AlNb4C3 MAX phase | r2SCAN | shear modulus: 154 GPa | E: 376 GPa [expt.: shear modulus 127 GPa, Young's modulus 306 GPa (413 MAX phase)]